| Compound | Space group | System | Functional | Cell volume per atom [Å^3/atom] | experiment |
|---|---|---|---|---|---|
| MgSnSe | Cm | - | r²SCAN+rVV10 | 28.9 | - |
| Cr3TiTe6 | P-31m | - | SCAN | 25.6 | - |
| nickel | - | without spin polarization | r²SCAN | 10.4 | Ni (Fm-3m): volume 10.94 Å³/atom (293 K, diffraction) |
| Y2C3Sb | Pc | - | r²SCAN+rVV10 | 18.1 | - |
| HgZnAs4 | F222 | - | r²SCAN+rVV10 | 23.2 | - |
| FeNiB | Pnma | - | r²SCAN | 9.0 | - |
| Li2C2O4·10H2O | P-1 | - | r²SCAN+rVV10 | 8.0 | - |
| SeO2 | Pbcm | no spin | r²SCAN+rVV10 | 13.9 | SeO2 (P42/mbc): volume 14.75 Å³/atom (286 K, diffraction) |
| PbIr4Te3 | P6_3/mmc | - | r²SCAN | 20.4 | - |
| NaAgSn2F10·2H2O | C2/m | - | r²SCAN | 16.5 | - |
| Li7Mn4Te8 | P3m1 | - | r²SCAN | 24.2 | - |
| BaYCuO3 | P21/m | - | r²SCAN | 16.6 | - |
| Na4CaCd3Zr2O10 | P-1 | - | HSE06 | 12.8 | - |
| In2AlAsP2 | R-3m | - | r²SCAN+rVV10 | 24.6 | - |
| Sr3RuSb3 | Cmce | - | r²SCAN | 33.1 | - |
| GaPO4 | P21 | - | r²SCAN | 13.5 | GaPO4 (P3121): volume 12.74 Å³/atom (293 K, diffraction) |
| In2SnO2 | Pbcm | - | r²SCAN+rVV10 | 21.7 | - |
| MgB2O3F2 | P2_1 | - | r²SCAN | 8.5 | - |
| Fr2TlSb | Fm-3m | - | r²SCAN | 47.6 | - |
| GeReS3 | P1 | - | vdW-DF-cx | 20.3 | - |
| SrRu2O4 | P2_1/m | - | r²SCAN | 12.9 | - |
| TiV2O4 | P2/m | - | r²SCAN+U | 10.7 | - |
| CoTa2O7 | C2/m | - | r²SCAN+U+rVV10 | 12.5 | - |
| Ba3FeWN5 | P-1 | - | r²SCAN | 20.3 | - |
| Bi4TeS5 | R3m | - | r²SCAN+rVV10 | 27.5 | - |
| Lu2Zn2O5 | R-3m | - | r²SCAN | 12.8 | - |
| ZnRh2SiS6 | P2_1/c | - | r²SCAN+rVV10 | 18.1 | - |
| Li2GeS3 | Cc | - | r²SCANh | 20.1 | - |
| K4Cr4Te7Se | R3m | - | HSE06 | 28.5 | - |
| Ga3SbAs2 | P4_2/mmc | - | r²SCAN+rVV10 | 24.6 | - |
| La4NiTi2N7 | Immm | - | r²SCAN | 14.7 | - |
| TiAg7 | Fm-3m | - | r²SCAN | 17.5 | - |